Simulation summary

a learned potential, on a structure that the potential relaxed and DFT didn't gives TiFeGa2 (I4/mmm) a volume by a learned potential, on a structure that it relaxed and DFT didn't of 14.48 Å³ per atom, a formation energy by a learned potential, on a structure that it relaxed and DFT didn't of -0.213 eV per atom and an energy above rivals by a learned potential, on a structure that it relaxed and DFT didn't of 151 meV per atom.
In the lab, NaO2H3 (Pbca) shows a formation enthalpy of -732.7 kJ/mol (298 K). a learned potential, on a structure that the potential relaxed and DFT didn't predicts that NaO2H3 (Cc) has a volume by a learned potential, on a structure that it relaxed and DFT didn't of 9.14 Å³ per atom, a formation energy by a learned potential, on a structure that it relaxed and DFT didn't of -1.331 eV per atom and an energy above rivals by a learned potential, on a structure that it relaxed and DFT didn't of 9 meV per atom.
a learned potential, on a structure that the potential relaxed and DFT didn't gives LaBi3S6 (P21/m) a volume by a learned potential, on a structure that it relaxed and DFT didn't of 24.87 Å³ per atom.
In the lab, Ag2O (Pn-3m) shows a volume of 17.50 Å³/atom (diffraction) and a formation enthalpy of -31.05 kJ/mol (298.15 K). a learned potential, on a structure that the potential relaxed and DFT didn't predicts that Ag2O (argentous oxide) (Pbcn) has a volume by a learned potential, on a structure that it relaxed and DFT didn't of 15.70 Å³ per atom, a formation energy by a learned potential, on a structure that it relaxed and DFT didn't of 0.001 eV per atom and an energy above rivals by a learned potential, on a structure that it relaxed and DFT didn't of 76 meV per atom.
a learned potential, on a structure that the potential relaxed and DFT didn't gives YSnTe2Se2 (P4/nmm) a volume by a learned potential, on a structure that it relaxed and DFT didn't of 26.60 Å³ per atom, a formation energy by a learned potential, on a structure that it relaxed and DFT didn't of -0.999 eV per atom and an energy above rivals by a learned potential, on a structure that it relaxed and DFT didn't of 52 meV per atom.
a learned potential, on a structure that the potential relaxed and DFT didn't predicts that lithium iron aluminum germanide (LiFeAlGe) (F-43m) has a volume by a learned potential, on a structure that it relaxed and DFT didn't of 12.56 Å³ per atom, a formation energy by a learned potential, on a structure that it relaxed and DFT didn't of -0.125 eV per atom and an energy above rivals by a learned potential, on a structure that it relaxed and DFT didn't of 156 meV per atom.
a learned potential, on a structure that the potential relaxed and DFT didn't predicts that Li2Lu2YNi2 intermetallic (Cmmm) has a volume by a learned potential, on a structure that it relaxed and DFT didn't of 21.08 Å³ per atom, a formation energy by a learned potential, on a structure that it relaxed and DFT didn't of -0.149 eV per atom and an energy above rivals by a learned potential, on a structure that it relaxed and DFT didn't of 134 meV per atom.
a learned potential, on a structure that the potential relaxed and DFT didn't gives Nb3As2Se4S (I-42m) a volume by a learned potential, on a structure that it relaxed and DFT didn't of 18.31 Å³ per atom, a formation energy by a learned potential, on a structure that it relaxed and DFT didn't of -0.826 eV per atom and an energy above rivals by a learned potential, on a structure that it relaxed and DFT didn't of 43 meV per atom.
a learned potential, on a structure that the potential relaxed and DFT didn't predicts that cesium gold fluoride (Cs2AuF) (R-3m) has a volume by a learned potential, on a structure that it relaxed and DFT didn't of 34.48 Å³ per atom, a formation energy by a learned potential, on a structure that it relaxed and DFT didn't of -1.459 eV per atom and an energy above rivals by a learned potential, on a structure that it relaxed and DFT didn't of 71 meV per atom.
a learned potential, on a structure that the potential relaxed and DFT didn't predicts that BaGeO3 (P-1) has a volume by a learned potential, on a structure that it relaxed and DFT didn't of 17.69 Å³ per atom, a formation energy by a learned potential, on a structure that it relaxed and DFT didn't of -2.597 eV per atom and an energy above rivals by a learned potential, on a structure that it relaxed and DFT didn't of 59 meV per atom.